Computed values

When K2HgI4 (P-4m2) is calculated with HSE, the theoretical band gap is 1.68 eV.
We ran GGA-PBEsol on NaBaFeH7 (Pmn21) and found that its theoretical band gap is 1.64 eV.
We ran DD-RSH-CAM with spin-orbit coupling on Na2CdSiS4 (I-4, No. 82) and found that its theoretical band gap is 4.83 eV.
We ran HSE on Ba15SrTi16O48 (R3m, No. 160) and found that its theoretical band gap is 3.46 eV.
When NaAuSc2O4 (P-3m1, No. 164) is calculated with HSE, the theoretical band gap is 3.14 eV.
We ran optB86b-vdW on NaZnP (Pnma, No. 62) and found that its theoretical band gap is 1.09 eV.
When Sb2O3 (P21/m, No. 11) is calculated with HSE06+D3, the theoretical band gap is 3.61 eV. In the lab, Sb2O3 (senarmontite, Fd-3m) shows a band gap of 4.2 eV.
When ThW2O8 (I-4, No. 82) is calculated with HSE, the theoretical band gap is 5.32 eV.
We ran HSE on Li6MgBr6Cl2 (Fm-3m, No. 225) and found that its theoretical band gap is 6.21 eV.
When NaAuSe (Pnma) is calculated with DD-r2SCANH with spin-orbit coupling, the theoretical band gap is 2.78 eV.
We ran r2SCAN+rVV10 on NaSbBr4 (Pnna, No. 52) and found that its theoretical band gap is 2.83 eV.
When SrVO3F (Pnma) is calculated with HSE, the theoretical band gap is 4.52 eV.
When TiSn2O4 (P42/mbc, No. 135) is calculated with r²SCAN, the theoretical band gap is 1.22 eV. As measured, it has a band gap of 1.5 eV (powder, surface photovoltage spectroscopy).
We ran HSE06+D3 on Li3(NH2)2Br (C2, No. 5) and found that its theoretical band gap is 5.38 eV.
When Ba2AsCl (R-3m) is calculated with G0W0 with spin-orbit coupling, the theoretical band gap is 2.14 eV.
When Y2O2Te (I4/mmm, No. 139) is calculated with G0W0 with spin-orbit coupling, the theoretical band gap is 2.23 eV.
We ran HSE on Rb3OCl (Cmcm, No. 63) and found that its theoretical band gap is 2.12 eV.
When PbWO4 (P2/c) is calculated with HSE, the theoretical band gap is 3.27 eV. Experimentally, PbWO4 (scheelite, I41/a) has a band gap of 3.9 eV.
We ran HSE06+D3 on ZrSe2 (P-3m1, No. 164) and found that its theoretical band gap is 0.54 eV. Experiment gives ZrSe2 (P-3m1) a band gap of 1.2 eV.
We ran DD-r2SCANH with spin-orbit coupling on KI2O5F (P21, No. 4) and found that its theoretical band gap is 5.84 eV.
We ran r²SCAN on CaSn2S3 (P-3m1, No. 164) and found that its theoretical band gap is 0.68 eV.
We ran HSE on LiGeBO4 (I-4, No. 82) and found that its theoretical band gap is 6.81 eV.
We ran HSE on LiPaN2 (I41/amd, No. 141) and found that its theoretical band gap is 2.93 eV.
When SnOsS (Pmn21, No. 31) is calculated with HSE, the theoretical band gap is 1.13 eV.
We ran HSE on ferruccite (NaBF4) (Cmcm) and found that its theoretical band gap is 10.54 eV.
We ran HSE on CuGe2P3 (Cc, No. 9) and found that its theoretical band gap is 0.66 eV. Experimentally, CuGe2P3 (phase not stated) has a band gap of 0.9 eV (298 K).
We ran r²SCAN on TiMo3B4 (Amm2, No. 38) and found that its theoretical band gap is 0.00 eV.
When MgAu2F12 (P-4m2, No. 115) is calculated with r2SCAN+rVV10, the theoretical band gap is 1.95 eV.
When LuPd2Au (P4/mmm) is calculated with r²SCAN, the theoretical band gap is 0.00 eV.
When Ba3InSe4Cl (I4/mcm, No. 140) is calculated with HSE, the theoretical band gap is 3.30 eV.
When AlTaO4 (P3121, No. 152) is calculated with r2SCAN+rVV10, the theoretical band gap is 5.62 eV.
When SrAl2C2 (P-3m1, No. 164) is calculated with HSE, the theoretical band gap is 1.13 eV.